Calculated properties

r2SCAN+rVV10 gives triclinic Cs2LiAlAsP [P-1] an atomic volume of 32 Å3/atom.
r2SCAN+rVV10 predicts that tetragonal lithium zinc gallium arsenide LiZnGaAs2 [P-4m2] has an atomic volume of 19 Å3/atom.
r2SCAN+rVV10 predicts that orthorhombic EuSc22HfTe12S24 [Pmm2] has an atomic volume of 25 Å3/atom.
r2SCAN+rVV10 predicts that rhombohedral GaGeSe [R-3m] has an atomic volume of 24 Å3/atom.
r2SCAN+rVV10 gives hexagonal calcium magnesium telluride CaMg2Te3 [P63/mmc] an atomic volume of 28 Å3/atom.
r2SCAN predicts that triclinic indium molybdenum oxide InMo3O6 [P1] has an atomic volume of 15 Å3/atom.
r2SCAN gives trigonal BeB2 (beryllium diboride) [P-3m1] an atomic volume of 7 Å3/atom.
r2SCAN gives monoclinic Pr2CuGe6H3 [C2/m] an atomic volume of 18 Å3/atom.
r2SCAN+rVV10 gives rocksalt tin(II) telluride (no spin) an atomic volume of 32 Å3/atom. Measurements on SnTe (Fm-3m) find a volume of 31.11 Å³/atom (diffraction).
r2SCAN gives orthorhombic Re-Ir compound ReIr2 [Pnma] an atomic volume of 14 Å3/atom.
r2SCAN+rVV10 predicts that rhombohedral titanium sulfide Ti4S9 [R-3m] has an atomic volume of 19 Å3/atom.
r2SCAN gives rhombohedral titanium silicide Ti5Si [R32] an atomic volume of 16 Å3/atom.